* ordered Mg₀.₂₅Zn₀.₇₅O (R3̄m, #166): TPSS calculated smallest direct gap 1.659 eV; vs measured: Mg0.25Zn0.75O (alloy, wurtzite, P63mc): band gap = 3.8 eV (film, 300 K, optical absorption)
* TiWPtAl₃ (Amm2, #38), -1% strain applied along the [010] axis: HLE17 density of states within about 0.2 eV of the Fermi level 0.377 states/eV per atom
* molybdenum phosphide (P6̄m2, #187), biaxial ε∥ = +2%, (112̄0) plane: r2SCAN volume 14.8 Å³/atom; vs measured: unstrained MoP (P-6m2): volume = 14.35 Å³/atom (diffraction)
* NiCuGa (Amm2, #38): HSE06 volume 14.3 Å³/atom
* elpasolite K₂LiAlH₆, at 4.5 gigapascals: QSGW calculated band gap 6.02 eV
* Mo2GaC MAX phase (P63/mmc), -2% uniaxial strain along [1-100]: PBEsol calculated band gap 0.00 eV; vs measured: unstrained Mo2GaC (P63/mmc): band gap = 0 eV (a metal, no gap)
* cobalt mononitride (F4̄3m, #216), -3% strain applied along the [110] axis: HSE06 (remark: without LO-TO splitting) highest zone-center phonon frequency 709 cm-1
* Fe₃Co₄Ge (P4/mmm, #123), at 8 gigapascals: SevenNet-l3i5 (machine-learned potential) volume 11.1 Å³/atom
* NaIn₂BiI₆ (R3, #146): HSE06 calculated band gap 2.57 eV
* Sc₅AgSe₈ (F4̄3m, #216): r2SCAN+D3(BJ)-ATM hole mass (harmonic mean over directions) 0.675 m_e
* BeAg₂SnS₄ (I4̄2m, #121): MS1 volume 21.3 Å³/atom
* LiPtAl₂ (Fm3̄m, #225): LDA calculated band gap 0.00 eV
* V₈Pd (I4/mmm, #139): MACE-MPA-0 (machine-learned potential) shear modulus (Hill average) 50.55 GPa, Young's modulus (Hill average) 139.2 GPa, elastic constant C11 278.9 GPa, elastic constant C12 146.2 GPa, elastic constant C13 143.9 GPa, elastic constant C33 261.7 GPa
* SrCoO₆I (P312, #149): PBEsol+U lowest optical phonon at the zone centre (negative if imaginary) 125.6 cm⁻¹
* Na₃Nb₂BiO₉ (P3̄m1, #164): PBEsol volume 12.8 Å³/atom
* NbTiSi (I4/mmm, #139): PET-OMat-S (machine-learned potential) lowest optical phonon at the zone centre (negative if imaginary) 132.0 cm⁻¹